First-principles data

- Sr2Nb2O7 in C2/m: PBEsol (remark: without LO-TO splitting) ω_max(Γ) 855 1/cm [experimental value: Sr2Nb2O7 (Cmc21): highest zone-centre phonon 864.9 cm⁻¹ (300 K, Raman scattering)]
- SrPbHf₂O₆ in Imm2: BEEF-vdW average volume per atom 14.1 A^3/atom
- ZrTi₃Te₈ in R3̄m: HSE06+D3(BJ) (remark: doubtful: it includes the strain energy of another functional's geometry) formation energy per atom -0.82 eV/atom
- Cs₂HgSe in Fm3̄m: evGW0@r2SCAN theoretical smallest valence-to-conduction band gap at the same k-point 3.056 eV
- Ti2MoAl5 in Pmmm: PBEsol+DMFT largest screened d-shell local moment in the paramagnetic phase 0.211 Bohr magnetons, maximum short-time (τ = 0) d-shell moment 1.744 Bohr magnetons, quasiparticle mass enhancement 1.144
- MoCuNi₂ in Pmm2: PBEsol (remark: without LO-TO splitting) ω_max(Γ) 270 1/cm
- Sb₄Se₃ in R3̄m: HSE06+D3(BJ) theoretical band gap Eg 0.00 eV
- AlB3N4 in P-43m, -3% uniaxial strain along [111]: CAM-B3LYP theoretical band gap Eg 8.15 eV
- BaSrAl₄ in F4̄3m: PBEsol average volume per atom 23.8 A^3/atom
- TaGeSi in P4/mmm: PBEsol e-ph resistivity at room temperature (I ∥ ab) 9.695 μΩ cm, 300 K lattice-scattering resistivity along c 13.98 μΩ cm, total EPC strength λ 0.273, mean free path of electrons at room temperature 13.22 nm [experimental value: TaGeSi (P6222): resistivity 60 μΩ cm (298 K)]
- CoPtSi₄ in P4/mmm, under an applied pressure of 9 GPa: LDA average volume per atom 13.3 A^3/atom
- ZrPtO₄ in I4₁md: r²SCAN average volume per atom 11.9 A^3/atom
- Zn₅S₂Te₃ in Imm2: r2SCAN+D3(BJ)+SOC (remark: doubtful: it includes the strain energy of another functional's geometry) formation energy per atom -0.68 eV/atom
- ZrPtGe in F4̄3m, under an applied pressure of 6 GPa: DD-r2SCANH theoretical smallest valence-to-conduction band gap at the same k-point 2.483 eV
- Hf2TaVC4 in Cmmm, on the lattice of Hf2TaNbC4: HSE06 density of states within about 0.2 eV of the Fermi energy 0.357 states/eV per atom
- NaGeP in P3m1: LDA directionally averaged hole effective mass (harmonic mean) 0.446 m_0, VRH shear modulus G 28.14 GPa, aggregate Young's modulus Y (VRH) 69.68 GPa, elastic constant C11 115.1 GPa, elastic constant C12 24.85 GPa
- RbKTl₂Au₄Te₄ in C2/m: SevenNet-l3i5 (machine-learned potential) average volume per atom 33.2 A^3/atom
- MgPtPdAl in F4̄3m: HSEsol lowest zone-centre optic mode frequency (negative when imaginary) 112.8 1/cm
- BCl3 in P63/m, at 4 GPa: LDA (VWN) theoretical smallest valence-to-conduction band gap at the same k-point 4.407 eV
- AlB3SbAs3 in Pm: PET-OMat-S (machine-learned potential) (remark: without LO-TO splitting) ω_max(Γ) 635 1/cm
- Pb₂MgSnTe₄ in P4mm: r²SCAN ρ 6.841 g/cm³, mean distance to the closest neighbouring atom 3.058 Å, unit cell dimension a 4.524 Å, unit-cell parameter c 12.66 Å, average distance from the Mg site to its 6 nearest neighbors 3.121 Å
- SrTiPt₂Ga in I4̄m2, -1.5% equibiaxial strain in (001), other strain components zero: HSE06 theoretical band gap Eg 0.00 eV
- Ta₄NbW in C2/m, -1.6% isotropic strain within the (010) plane: PET-OMAD-S (machine-learned potential) average volume per atom 17.1 A^3/atom
- BaZnGeSi2 in I-4m2: HSE06 density of states within about 0.2 eV of the Fermi energy 0.274 states/eV per atom